orthorhombic MgCsH$_3$ by r²SCAN => calculated E$_{gap}$ 3.51 eV
PbCa$_2$O$_4$ [Pbam] by GW (G0W0 from r²SCAN) => calculated E$_{gap}$ 3.13 eV [experimental value: band gap = 2.94 eV (orthorhombic, powder)]
Cu3Au-type Pt$_3$Mn by r²SCAN => theoretical density 17.80 g/cm³, ΔE vs. competing phases -41 meV per atom, E$_{coh}$ per atom 5.58 eV per atom, electronic density of states at the Fermi level N(E$_F$) 0.72 per eV per atom
K$_4$P$_2$O$_6$·4H$_2$O [Cc] by r²SCAN+rVV10 => shear modulus 14 GPa, modulus of elasticity in tension 38 GPa